Compound & Symmetry & Case & expt. & Functional & Remark & Result \\
\hline
Pb$_{5}$Ge$_{4}$Si$_{7}$ & #6 & +1.8% shear strain between [010] and [001] & - & r²SCAN & - & density of states within about 0.4 eV of the Fermi level 0.201 states/eV per atom; energy relative to the unstrained cell 0.468 meV/atom; shear stress 0.316 GPa \\
Ti2RuAl2 & R3m & - & - & SevenNet-0 (machine-learned potential) & - & volume 16 Å³ per atom \\
C20H8N2S4 & P21 & at 4.5 GPa & C20H8N2S4 (P21): a = 12.581 Å (single crystal, 298 K, single-crystal X-ray diffraction, on the paper's own axes) & rVV10 & - & lattice constant a 12.48 Å; lattice constant b 3.611 Å; lattice constant c 15.12 Å; density 1.976 g/cm³; mean distance to the nearest neighbour 1.280 Å; shortest distance from S to its first shell of neighbours 1.733 Å \\
Pt3Ag5 & P4/mmm & - & - & HSE06 & doubtful & density of states within about 0.2 eV of the Fermi level 0.442 states/eV per atom \\
indium gallium aluminum phosphide InGa$_{4}$AlP$_{6}$ & #25 & +3% uniaxial strain along [001], other dimensions held & - & B3PW91 & - & computed band gap 2.6 eV \\
vanadium ruthenium germanide V$_{5}$RuGe$_{2}$ & #115 & -2.4% uniaxial strain along [100], other dimensions held & - & AM05 & - & density of states within about 0.2 eV of the Fermi level 0.552 states/eV per atom \\
hafnium cobalt nickel silicide HfCo$_{2}$NiSi$_{5}$ & #156 & - & - & SOGGA & - & density of states within about 0.2 eV of the Fermi level 0.392 states/eV per atom \\
zirconium titanium oxide ZrTi$_{5}$O$_{8}$ & #65 & - & - & MACE-MPA-0 (machine-learned potential) & - & formation energy -2.9 eV per atom \\
Sb$_{3}$AuO$_{6}$ & #10 & - & - & MACE-MPA-0 (machine-learned potential) & without LO-TO splitting & highest zone-center phonon frequency 530 cm⁻¹ \\
intermetallic FeTi$_{2}$Ga$_{2}$ & #127 & - & - & PBEsol & - & density 6.623 g/cm³; mean distance to the nearest neighbour 2.480 Å; lattice constant a 6.357 Å; lattice constant c 3.611 Å; mean distance from the Ga site to its 9 nearest neighbours 2.563 Å \\
yttrium gallium aluminum nitride Y$_{2}$GaAlN$_{4}$ & #12 & +1% uniaxial strain along [010], other dimensions held & - & HSE06 & - & computed band gap 2.2 eV \\
zirconium titanium carbide ZrTiC & #160 & - & - & r²SCAN & - & volume 15 Å³ per atom \\
calcium lanthanum oxide CaLa$_{2}$O$_{4}$ & #227 & - & - & MACE-MPA-0+D3(BJ) (machine-learned potential) & without LO-TO splitting & highest zone-center phonon frequency 466 cm⁻¹ \\
CuAu-ordered InAgSe$_{2}$ & #115 & - & - & PET-OMat-S (machine-learned potential) & - & energy relative to the I-42d order 8.874 meV/atom \\
intermetallic VAu$_{3}$ & #221 & - & - & vdW-DF-C09 & - & net magnetic moment 0.8 μB per atom \\
AgInTeSe & #10 & - & - & r²SCAN & - & mean distance from the In site to its 8 nearest neighbours 3.069 Å \\